Calculations on hieratite (potassium hexafluorosilicate) (+1.5% axial strain in the [111] direction) with r2SCAN meta-GGA yield a static permittivity of 5.

Calculations on defect chalcopyrite zinc indium selenide with DFT (PBEsol) (remark: doubtful) yield a static permittivity of 12.

With DFT (PBEsol), we obtain for B3 aluminum phosphide a static permittivity of 11. As measured, it has a static permittivity of 9.9 (zincblende).

Calculations on wurtzite aluminum nitride [No. 186] ((0001)-plane biaxial strain: +1%, cell clamped out of plane) with DFT (PBEsol) yield a static permittivity of 9. As measured, unstrained AlN (P63mc) has a static permittivity of 8.8 (298 K).

With DFT (PBEsol), we obtain for monoclinic lithium metaborate (at a pressure of 6 GPa) a static permittivity of 6.

Calculations on GeZrO₄ [No. 65] with DFT-LDA yield a static permittivity of 22.

With DFT (PBEsol), we obtain for wurtzite boron phosphide a static permittivity of 9. As measured, BP (F-43m) has a static permittivity of 11.

With r2SCAN meta-GGA, we obtain for ScI₃O₉ [No. 173] (remark: doubtful: this method may have relaxed the cell to another structure than the given one) a static permittivity of 8.

With DFT (PBE), we obtain for zirconium silicate [No. 216] a static permittivity of 4. Measurements on ZrSiO4 (phase not stated) find a static permittivity of 12 (293 K).

Calculations on NbCoSn [No. 216] (biaxially strained by -1.5% in the (001) plane) with DFT (PBEsol) (remark: doubtful) yield a static permittivity of 35.

Calculations on strontium hydride [No. 62] (at the lattice parameters of BaH₂) with DFT (PBEsol) yield a static permittivity of 18.

With DFT (PBE), we obtain for zincite (zinc oxide) (remark: doubtful) a static permittivity of 11. When it is measured, the static permittivity is 9 (wurtzite).